DFT results

Formula  Space group  Case  observed  Method  Remark  Result
aluminum orthotantalate (AlTaO4)  Cmc21, no. 36  external pressure of 10 GPa  -  LDA+U  -  theoretical band gap 2.90 eV
HfZr2TiO8  P-42m, no. 111  -  -  PBEsol  -  theoretical smallest direct gap 3.408 eV
Hf2TiS6  C2/m  -2% biaxial strain in the (001) plane  -  LDA  -  volume 18.9 Å³/atom
WMoSe4  P-6m2, no. 187  ε_biax = +2.4% in the (0001) plane, all other strains zero  unstrained WMoSe4 (alloy, P63/mmc): smallest direct gap = 1.56 eV (optical absorption at room temperature)  PBE0@PBE  doubtful: the step to a band edge, which was taken from another method's bands, may not hold here  theoretical smallest direct gap 2.389 eV
alpha-germanium(II) selenide  Pnma, no. 62  -  band gap = 1.08 eV (powder, optical reflectance)  MS2  -  theoretical band gap 0.73 eV
tiemannite (mercury(II) selenide)  -  -  Debye temperature = 151 K (zincblende, from elastic constants, low-temperature limit)  Stillinger-Weber (force field)  -  longitudinal speed of sound in a polycrystal 3.050 km/s; transverse speed of sound in a polycrystal 1.510 km/s; elastic Debye temperature 165.9 K
Ti3Ta5C4  P3m1, no. 156  under uniaxial strain of -0.5% in the [0001] direction  -  PBE  -  energy relative to the unstrained cell 0.350 meV/atom; uniaxial stress, positive in tension -1.817 GPa
Ga4Al2P3Sb3  Pmm2, no. 25  -  -  HSE06  doubtful: it includes the strain energy of another functional's geometry  energy relative to the P-4m2 order with 44% unlike pairs -0.208 meV/atom